formula; space group; case; lab value; method; remark; result
Sn2WO5; C2/m; -; -; r²SCAN with independent particles and HSE06's gap, where absorption reaches 1 per μm; by direct transitions alone, 0.64 eV above the indirect gap; E(α = 1 μm⁻¹) 3.66 eV
ScTeCl; #12; -; -; r²SCAN; -; ε∞ 6.84
PdAg5CdIn; P4/mmm; -; -; r²SCAN; -; V/N 17.7 Å³ per atom
LaYS3; Pnma; -; -; r²SCAN; -; formation energy per atom -2.46 eV per atom
MgPd4In3; Im-3m; -; -; r²SCAN; -; formation energy per atom -0.64 eV per atom
LiAlSi4; #88; temperature: 300; -; Boltzmann equation in PET-MAD (on a structure that the potential relaxed and DFT didn't); -; "Tr(κL)/3 at 300 K (BTE, ML interatomic potential) 19.90 W/(m·K); lattice thermal conductivity along the most conductive direction at 300 K from the Boltzmann transport equation with a machine-learned potential 20.50 W/(m·K); MLIP-BTE phonon thermal conductivity at 300 K, minimised over all directions 18.7 W/(m·K); lattice thermal conductivity anisotropy ratio κ_max/κ_min at 300 K (BTE, machine-learned potential) 1.10; directionally averaged lattice thermal conductivity κL of the isotopically pure crystal at 300 K from the phonon BTE with an ML potential 20.20 W/(m·K); mean relative phonon linewidth at 300 K (BTE, machine-learning potential) 0.7 %"
Cs3ZnH5; I4/mcm; -; -; HSE06; -; calculated VBM–CBM gap 3.62 eV
Lu2Cr4GaAl; #166; -; -; r²SCAN+rVV10; -; magnetic moment 0.00 Bohr magnetons per atom
alpha-NaFeO2-type SrHfN2; -; -; -; r²SCAN, averaged at 300 K; -; average effective mass of holes 0.53 m0
LiZr2N3; #12; -; -; PBEsol; -; formation energy per atom -1.56 eV per atom
BaSrHf2O6; #44; -; -; r²SCAN; without LO-TO splitting; ω_max(Γ) 817 cm^-1
AsSeI; #31; -; -; r²SCAN; -; formation energy per atom -0.12 eV per atom
A15 Ta3Sb; -; compare: elements; band gap = 0 eV (a metal, no gap); PBE; -; PBE band gap 0.00 eV
CsBaAs; #216; -; -; HSE06; -; calculated VBM–CBM gap 1.33 eV
Zr3Ti2Sn3; P63/mcm; -; -; PBEsol; -; "mass per unit volume 7.39 g/cc; DOS(EF) 0.57 per eV per atom"
niobium(V) oxynitride; #12; -; -; r²SCAN; -; "ε∞ 7.99; min. optical phonon freq. (Γ point) 72 cm^-1; highest zone-centre vibrational frequency including the LO shift 1025 cm^-1; lowest polar transverse optical phonon frequency ωTO 103 cm^-1; zero-frequency birefringence 2.02"
CsAl(CO3)2; #166; -; -; HSE06; -; "calculated Eg^dir 5.30 eV; mass per unit volume 3.52 g/cc; decomposition energy (negative if stable) 22 meV per atom"
KBaCoH6; #216; -; -; r²SCAN; without LO-TO splitting; ω_max(Γ) 1777 cm^-1
zinc blende magnesium monosulfide; -; -; MgS (rock salt, Fm-3m): static permittivity = 11; r²SCAN; -; static dielectric constant κ 6.2
boron monosulfide; #84; -; BS (R-3m): hole mass = 0.93 m_e (in the basal plane, 295 K, micro-ARPES); r²SCAN+rVV10; -; "highest hole effective mass in any crystal direction 0.93 m0; separation ΔE between the top valence band and the next lower band at the hole band edge 1.60 eV; smallest splitting between the lowest and next conduction bands near the conduction band minimum 0.25 eV; closest approach in energy of the top valence band to the next lower band around the VBM 1.32 eV"
BaMg2Cd4; #139; -; -; r²SCAN+rVV10, from the optical spectrum; -; free-carrier plasma frequency ωp 4.65 eV
Pd2Be; #139; -; -; PBEsol; -; resistivity of a square wire of width 8 nm at 300 K 10.3 μΩ-cm
Th2PON; #119; -; -; HSE06; -; formation energy per atom -2.38 eV per atom
AlSbO3; #148; -; -; HSE06; -; calculated Eg^dir 4.74 eV